Simulation summary

formula, space group, system, method, remark, result, measured
Mo3Ni, Pm-3n, on the lattice of Ta3Ni, PET-OMat-S (machine-learned potential), without LO-TO splitting, top optical phonon 179 cm⁻¹, -
orthorhombic CN, Pnnm, -, PET-OMat-S (machine-learned potential), -, energy of formation 0.30 eV per atom, -
trigonal BaCaCu₂Si₂, P-3m1, -, DFT-r2SCAN, -, lattice constant a 4.099 Å; lattice constant c 9.264 Å; density 4.442 g/cm³; mean distance to the nearest neighbour 2.677 Å, -
trigonal La₃N₂S, P-3m1, -, DFT-PBEsol, without LO-TO splitting, top optical phonon 369 cm⁻¹, -
SrSnO3, Cmcm, -, DFT-r2SCAN, -, volume 13.3 Å³ per atom, SrSnO3 (Pnma): volume 13.07 Å³/atom (diffraction)
cubic ScCu₄Al, F-43m, -, DFT-HSE06, doubtful: it includes the strain energy of another functional's geometry, energy of formation -0.30 eV per atom, -
cubic NaAu₃HfTe₄, P-43m, -, DFT-r2SCAN, -, energy of formation -0.51 eV per atom, -
tetragonal RuGa₂, P4/mmm, -, DFT-HSE06, -, transverse speed of sound in a polycrystal 3.085 km/s; elastic Debye temperature 400.6 K, "RuGa2 (orthorhombic TiSi2 type, Fddd): Debye temperature 450 K (ceramic, from elastic constants, ultrasonic pulse echo)"
monoclinic Ge₃S₅Se, Cm, -, rVV10, -, energy of formation -0.25 eV per atom, -
rhombohedral MgZn₄Se₂Te₃, R3m, +1% uniaxial strain along [1-100], SevenNet-l3i5 (machine-learned potential), without LO-TO splitting, top optical phonon 262 cm⁻¹, -
tetragonal Cs₄GaI₅, I4, -, PET-MAD-S 1.6 (machine-learned potential), -, energy of formation -1.58 eV per atom, -
monoclinic scandium niobate (ScNbO₄), C2/m, -, DFT-r2SCAN, -, theoretical band gap 3.75 eV, "ScNbO4 (monoclinic wolframite-type, P2/c): band gap 4.8 eV (powder, UV-vis diffuse reflectance)"
cubic In₃Au₄Sn, Im-3m, -, revTPSS, doubtful: it includes the strain energy of another functional's geometry, energy of formation -0.08 eV per atom, -
rhombohedral ErScO₂, R-3m, -, PBEsol+SOC, -, net moment 0.64 μB per atom, -
tetragonal Fr₂MnI₄Cl₂, I4/mmm, -, PBEsol+U, -, theoretical band gap 0.00 eV, -
hexagonal MnGa₂, P6/mmm, -, rev-vdW-DF2, -, net moment 0.00 μB per atom, -